Simulation summary

Compound & Space group & System & Method & Remark & Result & experiment \\
\hline
cubic ScSb & Fm$\bar{3}$m & at the lattice parameters of ScBi & PBEsol & - & DOS within ~0.2 eV of E$_F$ 0.187 states/eV per atom; mean magnitude of the group velocity on the Fermi surface 6.044 10⁵ m/s & - \\
monoclinic Si$_4$C & C2/m & pressure: 9 GPa & GFN1-xTB (tight binding) & - & DOS within ~0.2 eV of E$_F$ 0.216 states/eV per atom & - \\
Pb4SSeTe2 & C2/m & -0.75% uniaxial strain along [100] & rev-vdW-DF2 & - & total energy per atom referenced to zero strain 0.236 meV atom⁻¹; uniaxial normal stress (compression negative) -0.321 GPa & - \\
ScIn3O6 & R3 & +2% uniaxial strain along [11-20] & PBEsol & - & calculated electronic band gap 2.18 eV & - \\
Ge$_4$NH$_4$Cl & - & ultrathin sheet & PBEsol & - & calculated smallest valence-to-conduction band gap at the same k-point 1.366 eV & - \\
monoclinic Al$_4$Ga$_4$N$_7$As & Pm & pressure: 4.5 GPa & PBE+D3 & - & calculated electronic band gap 0.00 eV & - \\
orthorhombic TiZr$_2$Sr$_3$O$_9$ & Cmmm & - & SevenNet-0 (machine-learned potential) & - & minimum optical phonon frequency ω$_{min}$ at the Γ point (imaginary modes negative) -221.1 cm^-1 & - \\
monoclinic Al$_2$GaIn$_2$Sb$_5$ & Cm & under biaxial strain of -4.5% in the (001) plane & PBEsol & - & total energy per atom referenced to zero strain 36.96 meV atom⁻¹; mean in-plane normal stress in the tension-positive convention -4.237 GPa & - \\
MnSiN2 & Pna21 & +1% biaxial strain in the (010) plane & PET-OMat-S (machine-learned potential) & - & total energy per atom referenced to zero strain 2.069 meV atom⁻¹; mean in-plane normal stress in the tension-positive convention 3.041 GPa & - \\
Li4CaCdGe2 & R-3m & +1% biaxial strain in the (0001) plane & PBE & - & ε$_{zz}$ (z normal to the (0001) plane) -0.717 % & - \\
trigonal In$_2$TeSe & P3m1 & - & MACE-MPA-0+D3(BJ) (machine-learned potential) & - & bulk modulus 22 GPa & - \\
tetragonal SnRh$_2$V & I4/mmm & under biaxial strain of +1% in the (001) plane & LDA & - & total magnetic moment per atom 0.33 Bohr magnetons per atom & - \\
hexagonal CaLiP & P$\bar{6}$2m & - & rSCAN & - & CBM effective mass 0.38 mₑ & - \\
monoclinic WNb$_3$C$_2$ & Cm & uniaxially strained by -0.5% along [001] & r2SCAN & - & cell parameter a 11.14 angstrom; b 3.116 angstrom; c 5.367 angstrom; crystal density 9.902 g cm⁻³; mean nearest-neighbour distance 2.158 angstrom; shortest C–neighbor distance in the first coordination shell 2.139 angstrom & - \\
tetragonal AlNaSi & P4/nmm & under biaxial strain of +1% in the (110) plane & PET-OMat-S (machine-learned potential) & - & total energy per atom referenced to zero strain 0.853 meV atom⁻¹; mean in-plane normal stress in the tension-positive convention 0.624 GPa & - \\
tetragonal AgLi$_4$Br$_5$ & I4/mmm & - & vdW-DF-cx & - & enthalpy of formation -1.69 eV/atom & - \\
KNa7Co2O6 & C2/m & - & r2SCAN & - & total magnetic moment per atom 0.00 Bohr magnetons per atom & - \\
orthorhombic CuInO & Pma2 & pressure: 2 GPa & PBE & - & volume 16.5 Å³/atom & - \\
monoclinic NbVSe$_4$ & P2$_1$/c & - & r2SCAN & - & volume 21.3 Å³/atom & - \\
stishovite (SiO2) & P42/mnm & - & WC & - & volume 7.9 Å³/atom & volume 7.77 Å³/atom (diffraction) \\
Au2AsPO8 & C2 & +1.5% biaxial strain in the (001) plane, other dimensions held & HSE06@PBE & - & calculated smallest valence-to-conduction band gap at the same k-point 3.478 eV & - \\
orthorhombic Si$_2$CN$_4$ & Aea2 & under biaxial strain of +1% in the (001) plane & PET-OMAD-S (machine-learned potential) & - & volume 13.6 Å³/atom & - \\
trigonal MoWTe$_4$ & P3m1 & - & r2SCAN+rVV10 & doubtful: it includes the strain energy of another functional's geometry & relative energy E$_{rel}$ (reference: P$\bar{3}$m1 ordering) 0.024 meV atom⁻¹ & - \\
Nb2CN & R-3m & +1% biaxial strain in the (10-10) plane & PBE & - & DOS within ~0.2 eV of E$_F$ 0.315 states/eV per atom; mean magnitude of the group velocity on the Fermi surface 7.300 10⁵ m/s & - \\